Mg2YPd4Al(11-20) surface (#166), 4.5 Å thick; DFT-PBEsol; work function: 3.6 eV
Al3AsSb2(10-10) surface (#186), 7.3 Å thick; HSEsol (remark: doubtful: it includes the strain energy of another functional's geometry); E_surf: 0.6 J/m^2
B24C5As (Cm), far pair; vdW-DF3-opt1 (remark: doubtful: it includes the strain energy of another functional's geometry); energy of the pair relative to the two isolated defects: -0.415 eV
Ti2Pt3(001) surface (#63), 4.6 Å thick; DFT-PBEsol; E_surf: 1.8 J/m^2
stannite Cu2HgSnS4; DFT-HSE06; calculated largest spacing between adjacent energy levels near the Fermi level: 0.849 eV; calculated HOMO-LUMO gap: 0.849 eV; vs measured: band gap = 0.9 eV (powder, diffuse reflectance)
CaMgCu (#157), neutral Ca self-interstitial, 27-atom supercell, referenced to the pure elements; DFT-HSE06 (remark: doubtful: it includes the strain energy of another functional's geometry); energy of formation: 2.8 eV
Pb2SeTe (#6), Br substitutional on Te (site 2 of 3), 1 out of 6; DFT-HSE06; calculated largest spacing between adjacent energy levels near the Fermi level: 0.748 eV; calculated HOMO-LUMO gap: 0.000 eV; vs measured: undoped PbSe0.5Te0.5 (alloy, Fm-3m): band gap = 0.3 eV (300 K, optical gap)
BiFeO3 (R-3); DFT-PBEsol; unit-cell parameter a: 5.221 Å; lattice parameter c: 18.10 Å